Simulation summary

PET-MAD-S 1.6+D3(BJ) (machine-learned potential) run on monoclinic BiSbTe3 [P2/m], sheet, number of layers: 1 finished: cleavage energy = 0.3 J/m^2
LDA run on hexagonal Ti2Ga [P63/mmc], substitutional Sn impurity at the Ga site (Sn_Ga), 1 of 12 replaced (remark: doubtful: it includes the strain energy of another functional's geometry) finished: energy of substitution = 0.3 eV
r²SCAN run on Na3VO4 [I-42m], (100) surface, 5.0 Å film finished: surface formation energy = 0.8 J/m^2
PBE run on monoclinic HfSi5N8 [Pm], substitutional Ga impurity at the Si site (Ga_Si) (site 5 of 5), 1 of 15 replaced finished: length of lattice vector a = 7.929 angstrom, b-axis length = 3.019 angstrom, lattice parameter c = 7.890 angstrom, average bond length at the dopant site (4 nearest neighbors) = 1.899 angstrom, volumetric strain based on volume per atom = 1.702 %
HSE06+D3(BJ) run on MgO [F-43m], (110) surface, 21.2 Å film finished: E_vac − E_VBM = 6.7 eV [experimental value: MgO (Fm-3m): ionisation energy = 9.1 eV (UPS)]
MACE-MPA-0 (machine-learned potential) run on trigonal AlIn2Ga3Sb6 [P31m] finished: incompressibility = 47 GPa
rev-vdW-DF2 run on hexagonal NbSeTe [P63mc], sheet, 5 ML (remark: doubtful) finished: vacuum work function = 5.4 eV
PBE+D3(BJ) run on indium(III) nitride(11-20) surface, 7.2 Å thick finished: computed lowest direct bandgap = 0.609 eV [experimental value: bulk InN (P63mc): band gap = 0.7 eV (photoluminescence)]
r²SCAN run on tetragonal niobium mononitride(110) surface [I41md], 13.4 Å thick finished: average nearest-neighbour interatomic distance = 2.169 angstrom, slab thickness d between the centres of the outermost atoms = 12.19 angstrom, shortest interatomic contact = 2.112 angstrom
PBE run on tetragonal zirconium oxide(100) surface [P42/nmc], 9.1 Å thick finished: electron affinity = 2.2 eV [experimental value: ZrO2 (phase not stated): electron affinity = 2.5 eV]
PBEsol run on NaCl-type sodium hydride finished: volume = 14 Å3/atom [experimental value: volume = 14.53 Å³/atom (diffraction)]
r²SCAN run on tetragonal carbon [I41/amd], neutral interstitial O atom (O_i), biaxially strained by -1% in the (001) plane, supercell of 32 atoms, pure-element chemical potentials (remark: doubtful: it includes the strain energy of another functional's geometry) finished: defect formation energy = 8.7 eV
PBE run on hexagonal ReSTe [P63mc], sheet, 2 ML finished: computed bandgap = 0.0 eV
PBEsol run on monoclinic Zr2NbSiN2 [Cm] finished: ρ = 6.065 g/cm^3, average nearest-neighbour interatomic distance = 2.126 angstrom, length of lattice vector a = 9.758 angstrom, b-axis length = 6.271 angstrom, lattice parameter c = 6.738 angstrom, ∠(a, c) of the conventional cell = 118.3 degrees
r²SCAN run on PtTe2, P substituting for Te in a sheet, 4.17% P finished: electron affinity = 4.5 eV
PBEsol run on trigonal TaCoMo [P3m1] finished: magnetization M = 0.7 μB/atom
PBEsol run on rhombohedral MgZnSe2 [R3m] finished: length of lattice vector a = 4.082 angstrom, lattice parameter c = 20.13 angstrom
r²SCAN run on alpha-boron, neutral vacancy (V_B) (6-fold site), simulation box of 48 atoms finished: average outward displacement of the defect's nearest neighbors = -0.022 angstrom, maximum host-atom displacement = 0.239 angstrom
PBEsol run on monoclinic Mg4S3Te [Pm] finished: me* = 0.23 m₀
r²SCAN run on tetragonal LaNi2Ge2 [I4/mmm] finished: length of lattice vector a = 4.186 angstrom, lattice parameter c = 9.874 angstrom, ρ = 7.708 g/cm^3, average nearest-neighbour interatomic distance = 2.547 angstrom, shortest interatomic contact = 2.375 angstrom [experimental value: a = 4.186, c = 9.904 Å (ThCr2Si2-type body-centred tetragonal, 300 K, powder XRD)]
HSE06 run on rhombohedral SnSb2Te4 [R-3m], sheet, 2 ML finished: E_vac − E_VBM = 4.8 eV
MACE-MPA-0 (machine-learned potential) run on rhombohedral Zr3CN [R3c], substitutional P impurity at the N site (P_N), 1 of 6 replaced finished: energy of substitution = 1.6 eV
PBE run on rhombohedral InAu2BiSb2(11-20) surface [R3m], 4.6 Å thick finished: electron affinity = 4.0 eV
PBE+D3(BJ) run on orthorhombic GaSBr [Pmmn], sheet, 2 ML finished: computed lowest direct bandgap = 1.522 eV